Within DFT (PBE), VO2 in P21/c is found to have a bulk modulus B_0 of 211 GPa. When it is measured, the bulk modulus is 213 GPa (monoclinic M1, 300 K, high-pressure powder XRD).